Calculated properties

r2SCAN+U and HSE06 predicts that trigonal GdCrTeO$_6$ in P-31c has a highest polar longitudinal frequency of 744 cm-1.
r²SCAN gives zincblende gallium(III) nitride (remark: without LO-TO splitting) a highest zone-center phonon frequency of 546 cm-1. Experimentally, it has a highest zone-centre phonon of 552 cm⁻¹.
r2SCAN + spin-orbit coupling predicts that electrons in trigonal ZrSn$_2$O$_6$ in P-31m has a highest power factor over relaxation time (300 K) of 20 ×10¹⁰ W/(m K² s), a highest power factor over relaxation time (600 K) of 48 ×10¹⁰ W/(m K² s) and a highest power factor over relaxation time (900 K) of 73 ×10¹⁰ W/(m K² s).
HSE06 + spin-orbit coupling predicts that half-Heusler FeZrTe has a undoped carriers of each sign (900 K) of 1.2e+16 per cm³.
HSE06 + spin-orbit coupling predicts that CdZnGe2As4 in I-4 has a undoped conductivity over relaxation time (600 K) of 0.0034 ×10¹⁸ per Ω m s and a undoped conductivity over relaxation time (900 K) of 0.059 ×10¹⁸ per Ω m s.
r2SCAN + spin-orbit coupling predicts that holes in orthorhombic potassium metazirconate in Pnma has a highest power factor over relaxation time (300 K) of 9.2 ×10¹⁰ W/(m K² s), a highest power factor over relaxation time (600 K) of 15 ×10¹⁰ W/(m K² s) and a highest power factor over relaxation time (900 K) of 17 ×10¹⁰ W/(m K² s).
r²SCAN predicts that rhombohedral Zn$_2$Sc$_2$O$_5$ in R3m (T/K = 300) has a median free path (heat carriers) of 32 nm, a median speed (heat carriers) of 3.2 km/s and a median lifetime (heat carriers) of 11 ps.
r²SCAN gives BaBOF3 in P21/c a percent change of axes for 1 percent of volume (a) of 0.42, a percent change of axes for 1 percent of volume (b) of 0.60 and a percent change of axes for 1 percent of volume (c) of -0.02.